With HSE06, we obtain for TbSeO<sub>3</sub>Cl in Pnma, no. 62 (remark: 4f levels left out) a calculated minimum direct band gap of 6.05 eV.
With HSE06, we obtain for HgMoO<sub>4</sub> (mercury(II) molybdate) in C2/c, no. 15 a calculated minimum direct band gap of 3.84 eV and a calculated SOC-corrected band gap of 3.53 eV.
Calculations on Ga<sub>2</sub>Ca<sub>3</sub>N<sub>4</sub> in C2/c, no. 15 with HSE06 yield a calculated minimum direct band gap of 3.17 eV.
Calculations on AlAg<sub>2</sub>BO<sub>4</sub> in I-4, no. 82 with HSE06 yield a calculated minimum direct band gap of 2.87 eV, a calculated SOC-corrected band gap of 2.44 eV, a density of 6.05 g/cc and an energy relative to competing phases of 66 meV atom⁻¹.
Calculations on LiGaGe-type lithium zinc antimonide with HSE06 yield a calculated minimum direct band gap of 1.06 eV and a calculated SOC-corrected band gap of 0.81 eV.
Calculations on Bi<sub>8</sub>Se<sub>3</sub>S<sub>9</sub> in P-1, no. 2 with HSE06+D3 yield a calculated minimum direct band gap of 1.67 eV, a calculated SOC-corrected band gap of 1.17 eV, a density of 7.51 g/cc and an energy relative to competing phases of 3 meV atom⁻¹.
Calculations on stannite-type GaZn<sub>2</sub>CuSe<sub>4</sub> with HSE06 yield a calculated minimum direct band gap of 1.76 eV, a calculated SOC-corrected band gap of 1.68 eV, a density of 5.31 g/cc and an energy relative to competing phases of 3 meV atom⁻¹.
Calculations on BaY<sub>2</sub>F<sub>8</sub> (BYF) in C2/m, no. 12 with HSE06 yield a calculated minimum direct band gap of 9.58 eV.
Calculations on W<sub>4</sub>Sr<sub>7</sub>O<sub>19</sub> in C2/m, no. 12 with HSE06 yield a calculated minimum direct band gap of 4.23 eV and a calculated SOC-corrected band gap of 4.18 eV.
Calculations on zinc gallate spinel (nonmagnetic calculation) with HSE06 yield a calculated minimum direct band gap of 4.60 eV and a density of 6.17 g/cc. Measurements on ZnGa2O4 (Fd-3m) find a density of 6.1544 g/cm³.
Calculations on Sc<sub>4</sub>O<sub>4</sub>Se<sub>3</sub> in Amm2, no. 38 with HSE06 yield a calculated minimum direct band gap of 1.38 eV and a calculated SOC-corrected band gap of 1.36 eV.
Calculations on In<sub>2</sub>Hg<sub>3</sub>Se<sub>5</sub>S in R3, no. 146 with r²SCAN+rVV10 yield a calculated minimum direct band gap of 0.53 eV.
With HSE06, we obtain for Sn4Se3S in R3m a calculated minimum direct band gap of 0.65 eV, a calculated SOC-corrected band gap of 0.46 eV, a density of 5.44 g/cc and an energy relative to competing phases of 48 meV atom⁻¹. Experimentally, Sn4Se3S (alloy, Pnma) has a band gap of 0.94 eV (300 K) and a band gap of 0.99 eV (77 K).
With HSE06, we obtain for Mg<sub>4</sub>Se<sub>3</sub>S in R3m, no. 160 a calculated minimum direct band gap of 3.63 eV, a density of 2.98 g/cc and an energy relative to competing phases of 18 meV atom⁻¹.
Calculations on Sn<sub>3</sub>CeO<sub>8</sub> in Immm, no. 71 with HSE06 yield a calculated minimum direct band gap of 3.34 eV, a calculated SOC-corrected band gap of 3.34 eV, a density of 6.69 g/cc and an energy relative to competing phases of 101 meV atom⁻¹.
Calculations on LaGeSe<sub>3</sub> in P2<sub>1</sub>/c, no. 14 with HSE06 yield a calculated minimum direct band gap of 2.51 eV and a calculated SOC-corrected band gap of 2.25 eV.